DFT results

crystal  space group  case  experiment  method  remark  result
(001)-oriented CaSrSi surface  Pnma, #62  4.5 Å thin film  -  GGA-PBE  doubtful: it includes the strain energy of another functional's geometry  surface energy σ 0.6 J/m^2
(111)-oriented Co surface  Fd3̄m, #227  9.4 Å thin film  Co (phase not stated): mean surface energy = 2.282 J/m² (high temperature, printed temperature unit doubtful)  r²SCAN+rVV10  doubtful: it includes the strain energy of another functional's geometry  surface energy σ 3.0 J/m^2
ZrTi2N3  I4/mmm  (110) surface, 8.7 Å film  -  GGA-PBE  doubtful: it includes the strain energy of another functional's geometry  surface energy σ 1.3 J/m^2
(110)-oriented HP3-SiS₂ surface  -  8.0 Å thin film  -  PET-OMat-S+D3(BJ) (machine-learned potential)  -  surface energy σ 0.8 J/m^2
ordered TaAs₀.₅P₀.₅  P6̄m2, #187  -  -  SevenNet-l3i5 (machine-learned potential)  -  formation energy -0.7 eV/atom
Ni₃IrTi₄Si₄  Pm, #6  neutral iridium-on-nickel antisite (Ir_Ni) (site 3 of 3), supercell of 24 atoms  -  AM05  -  DOS near EF (about ±0.4 eV) 0.640 states/eV per atom
D022 TiAl3  I4/mmm  (100) surface, 7.6 Å film  -  GGA-PBEsol  -  mean nearest-neighbour distance 2.704 Å; vertical distance between the film's topmost and bottommost nuclei 5.831 Å; min. internuclear distance 2.687 Å
Si₂CGe  Pmn2₁, #31  indium atom occupying a silicon lattice site (In_Si) (3-fold site), 12.5% In-doped  -  DFT-LDA  -  DOS near EF (about ±0.4 eV) 0.094 states/eV per atom
WZnO₄  C2/c, #15  freestanding sheet, 2-layer-thick film  -  optB86b-vdW  -  E_vac − E_VBM 7.8 eV
ordered Zr₀.₅Ti₀.₅O₂  P2₁/m, #11  -  -  GGA-PBEsol  -  min. internuclear distance 1.743 Å
γ-GaSe  R3m  sheet, 1 layer  GaSe (phase not stated): electron affinity = 3.35 eV  r2SCAN meta-GGA  -  CBM depth below vacuum 3.6 eV
(110)-oriented Pb₃Se₂Te surface  I4/mmm, #139  12.5 Å thin film  -  PBE0@PBE  -  E_vac − E_VBM 4.9 eV
(100)-oriented V₂Nb₃TaC₆ surface  C2/m, #12  13.8 Å thin film  -  r2SCAN meta-GGA  doubtful: it includes the strain energy of another functional's geometry  surface energy σ 3.1 J/m^2
ordered Sn₀.₅Si₀.₅O₂  Cmmm, #65  nitrogen atom occupying an oxygen lattice site (N_O) (4-fold site), +3% equibiaxial strain parallel to (010), a {110} plane of the underlying tetragonal lattice, N doping level 6.25%  -  DFT-LDA  -  M_tot per cell 1 μ_B; maximum local spin moment 0.719 μ_B
Mo₃B₂  P4/mbm, #127  neutral boron self-interstitial (Bᵢ), B-rich limit, 30-atom supercell  -  GGA-PBE  -  defect formation enthalpy ΔHf 2.8 eV
α-PbO2-type GeO2  Pbcn  -  GeO2 (P42/mnm): volume = 9.21 Å³/atom (diffraction)  GGA-PBE  -  cell volume per atom 10 A^3/atom